DFT results

| Crystal | Symmetry | System | Functional | Remark | Net magnetic moment [μB/atom] | expt. |
|---|---|---|---|---|---|---|
| IrPt9Mg2 | P4/mmm | - | r²SCAN | doubtful | 0.16 | - |
| GeTiSe3 | R-3 | - | sX-LDA | doubtful: a missing or small moment may come from starting with too little spin, or none | 0.00 | - |
| RhFe3Si4 | R3 | - | vdW-DF-cx | - | 0.17 | - |
| CoTaSe5 | Cmcm | at the lattice parameters of TaCoTe5 | HSE | - | 0.26 | - |
| NiCo5Al2 | I4/mmm | - | GGA-PBEsol | - | 0.82 | - |
| Co7Mn | Fm-3m | - | LDA+SOC | - | 1.24 | - |
| RuCo8 | I4/mmm | - | HSE | - | 1.93 | - |
| NiCa2AsO6 | I4/m | - | r²SCAN | - | 0.11 | - |
| Gd3ZnO | R-3m | - | HSE | - | 0.00 | - |
| MoMnRuZn | F-43m | - | r²SCAN | - | 0.88 | - |
| MnSe | P6_3/mmc | moments aligned ↑↑↓↓ | LDA | - | 0.00 | - |
| CoCeSi | P4/nmm | +0.75% uniaxial deformation along [001] | GGA-PBEsol | - | 0.39 | - |
| L10 FeNi | P4/mmm | +1.2% uniaxial strain along [001] | r2SCAN-L | - | 1.65 | unstrained Fe0.5Ni0.5 (alloy, Fm-3m): saturation moment per atom = 1.65 μB (magnetisation) |
| ordered Hf0.5Zr0.5Mn2 | F-43m | parallel spins | v2-sregTM | - | 0.50 | - |
| CoMn2Si | F-43m | - | vdW-DF2 | doubtful | 0.75 | - |
| VYO3 | Pm-3m | - | v2-sregTM | doubtful | 0.35 | - |
| Pd3Co | P4/nmm | at the lattice parameters of CoNi3 | MS0 | - | 0.55 | unstrained Pd3Co (alloy, Fm-3m): saturation moment per atom = 0.85 μB (magnetic induction) |
| Fe3Mn | Pmma | +4.5% uniaxial deformation along [100] | HSE | - | 2.94 | - |
| AlCuCoRu | P4mm | shear strain of +4.5% between the [001] and [110] directions | HSE12s | doubtful: the run may have ended in a false, metastable or unconverged electronic or spin state | 0.67 | - |
| Ni8N | Fm-3m | +1.5% uniaxial deformation along [001] | GGA-PBEsol | - | 0.25 | - |
| RhIr2Fe | I-4m2 | - | LDA | - | 0.52 | - |
| Cr2NbSe5S | Cm | +1% uniaxial deformation along [010], cell otherwise fixed | rev-vdW-DF2 | - | 0.55 | - |
| MnLiAs | P4/nmm | biaxially strained by -0.5% in the (100) plane | LDA | - | 0.00 | - |
| ordered Sr0.5Ca0.5Co4Sn2 | I422 | - | GGA-PBEsol | - | 0.65 | - |
| perovskite NiKF3 | - | biaxially strained by -0.75% in the (001) plane | r²SCAN | - | 0.00 | - |
| Cd5Ru6P | Immm | P = 20 GPa | HSE | - | 0.39 | - |
| CsMnSb | P4/nmm | - | GGA-PBEsol | - | 0.00 | - |
| Ti2FeSi2 | P4/mbm | +1.5% biaxial (100) strain at constant perpendicular cell length | BEEF-vdW | - | 0.19 | - |
| Pt2Ag3NiIr | Cm | at the lattice parameters of IrNiCu2Ag3 | r²SCAN | - | 0.25 | - |
| Ni3Co4Ag | P3m1 | - | HSEsol | doubtful: the run may have ended in a false, metastable or unconverged electronic or spin state | 1.32 | - |
| CoFeBi2O8 | Cmmm | at 3 GPa | LDA+U | - | 0.71 | - |
| CoNi | P4/nmm | - | HSE | - | 1.35 | Co0.5Ni0.5 (alloy, fcc, Fm-3m): saturation moment per atom = 1.173 μB (298 K) |